Co$_2$RhTa in P4/mmm, tetragonal was studied in TPSS, where its density of states within about 0.4 eV of the Fermi level equals 0.899 states/eV per atom.

Within BEEF-vdW, a neutral In-site vacancy in BiIn$_2$Ni$_8$ in P4/mmm, tetragonal (supercell of 44 atoms) is found to have a density of states within about 0.4 eV of the Fermi level of 1.043 states/eV per atom, a spin polarisation near the Fermi level of -18.20 %, a net spin moment of the cell of 4.368 μB and a largest spin moment on one atom of 0.339 μB.

Zn at the Ni position in Cu$_2$NiMg$_4$ in R$\bar{3}$m, rhombohedral (sublattice concentration 1/4) was studied in r²SCAN, where its density of states within about 0.4 eV of the Fermi level equals 0.335 states/eV per atom.

Within rSCAN, Sn at the Al position in Al$_4$W$_2$Sc in I4/mmm, tetragonal (sublattice concentration 1/16) is found to have a density of states within about 0.4 eV of the Fermi level of 0.443 states/eV per atom.

Within r²SCAN, SrS$_2$O in Aea2, orthorhombic is found to have a volume of 23.2 Å³/atom.

The (110) surface of TaNi2Ga in Fm-3m (10.4 Å film) was studied in SevenNet-l3i5 (machine-learned potential), where its surface energy equals 1.47 J/m2.

BiBa$_4$I$_5$ in Immm, orthorhombic was studied in MACE-MPA-0 (machine-learned potential), where its bulk modulus equals 16 GPa.

Within HSE, a neutral O-site vacancy (next to 3 Si) in Ga$_2$CdSiO$_6$ in P$\bar{3}$m1, trigonal (supercell of 40 atoms) is found to have a calculated widest gap near the Fermi level of 1.272 eV and a calculated gap between filled and empty levels of 1.272 eV.

Within GGA-PBEsol, VNiO$_4$ in C2/m, monoclinic is found to have a density of states within about 0.4 eV of the Fermi level of 0.366 states/eV per atom, a spin polarisation near the Fermi level of 27.72 % and a largest spin moment on one atom of 0.388 μB.

Within WC, a (110)-oriented film of In$_3$Hf$_5$ (~11 Å thick ({100} of the parent cubic lattice), outermost In replaced by Ga) is found to have a density of states within about 0.2 eV of the Fermi level of 0.989 states/eV per atom.

The (10-10) surface of Fe6Co5Ni in P-3m1 (3.4 Å film) was studied in GGA-PBEsol (remark: doubtful), where its density of states within about 0.2 eV of the Fermi level equals 0.946 states/eV per atom and its spin polarisation near the Fermi level equals -51.80 %.

Within HSE, Pt$_5$ZrSb in P4/mmm, tetragonal is found to have a density of states within about 0.4 eV of the Fermi level of 0.354 states/eV per atom.

Within r²SCAN, the (11-20) surface of HfTaNb in P3m1 (9.4 Å film) is found to have a work function of 4.59 eV.

Hf2ZrNi in P4/mmm was studied in r²SCAN, where its lattice constant a equals 3.190 Å, its lattice constant c equals 7.488 Å, its density equals 11.05 g/cm³, its mean distance to the nearest neighbour equals 2.846 Å and its shortest distance between two atoms equals 2.751 Å.

Within GGA-PBEsol, Zn$_2$CdMg$_2$Te$_5$(100) in I$\bar{4}$m2, tetragonal (8.9 Å thick film) is found to have a calculated band gap of 1.82 eV.

CuRh$_5$Fe$_4$(101) in P4/mmm, tetragonal (11.7 Å thick film) was studied in r2SCAN+rVV10, where its work function equals 4.11 eV.

GaCo$_2$Nb$_2$Sb(110) in I$\bar{4}$2d, tetragonal (8.2 Å thick film) was studied in r2SCAN+rVV10, where its surface energy equals 2.54 J/m2.

Within r2SCAN+D3(BJ), GeSiCSn(010) in Pmm2, orthorhombic (16.9 Å thick film) (remark: doubtful) is found to have a density of states within about 0.2 eV of the Fermi level of 0.234 states/eV per atom.

Within r²SCAN, MnCaCsCl$_6$(100) in C2, monoclinic (6.9 Å thick film) is found to have a surface energy of 0.15 J/m2.

Co$_4$Fe in P$\bar{6}$m2, hexagonal was studied in HSE (remark: doubtful), where its formation energy equals -0.02 eV/atom.

Within PBEsol+SOC, Bi at the Ag position in AgPd$_2$Te$_4$ in Fd$\bar{3}$m, cubic (sublattice concentration 1/8) is found to have a density of states within about 0.4 eV of the Fermi level of 0.562 states/eV per atom.

As at the Se position (next to 1 Cu and 3 Mn) in MnCuNaSe$_2$ in Cm, monoclinic (sublattice concentration 1/12) was studied in r2SCAN+rVV10 (remark: doubtful: the moment doesn't fit the electron count, so bands are partly filled on this k-mesh), where its calculated widest gap near the Fermi level equals 1.065 eV and its calculated gap between filled and empty levels equals 0.000 eV.

Within r²SCAN, Hg$_2$CdTe$_3$ in Cmc2$_1$, orthorhombic (remark: doubtful: the gap is so narrow that the bands may be crossed or inverted) is found to have a calculated band gap of 0.08 eV.

Neutral H at an interstitial site in CrHf$_2$N$_3$ in Immm, orthorhombic (supercell of 30 atoms) was studied in PBEsol+DMFT, where its largest lasting moment of a d shell in the paramagnet equals 2.449 μB and its largest instantaneous moment of a d shell equals 2.883 μB.

WSSe in Pnma, orthorhombic was studied in HSE06+D3(BJ), where its calculated band gap equals 1.52 eV. Experiment gives WSSe (P3m1) an optical gap of 1.89 eV (film, 1 layer, 4 K, reflectance contrast and photoluminescence).

Within r²SCAN, neutral antisite Au on the Pt sublattice (next to 2 Au and 10 Pt) in AuPt$_3$ in Pmmm, orthorhombic (32-atom host supercell, Pt-rich regime) is found to have a formation energy of -0.12 eV.

Within r²SCAN, P substituting for N (next to 1 Ge and 2 Si) in GeSiN2O in Pmm2 (1 in 16) (remark: doubtful: the cell isn't fully relaxed) is found to have a substitution energy of 2.61 eV.

Ag$_2$Te$_3$(001) in Immm, orthorhombic (14.9 Å thick film) was studied in HSE, where its calculated band gap equals 0.00 eV.

Sc substituting for Sr in scheelite-type SrMoO4 in I41/a (1 in 4) was studied in GGA-PBEsol, where its substitution energy equals 1.30 eV.

A neutral O-site vacancy (2-fold site) in Ta$_2$NaRbO$_6$ in P4/mmm, tetragonal (supercell of 30 atoms) was studied in Hartree-Fock (remark: doubtful: a hybrid seldom loses a moment, so this one has probably kept a false state from its start), where its net spin moment of the cell equals 0.000 μB and its largest spin moment on one atom equals 0.000 μB.

AlCuF$_6$ in R$\bar{3}$, rhombohedral was studied in r²SCAN (remark: doubtful), where its hole mass (harmonic mean over directions) equals 5.303 m_e.

Within PBEsol+D3, trigonal bismuth trifluoride(0001) (7.2 Å thick film) is found to have an ionization energy of 8.28 eV.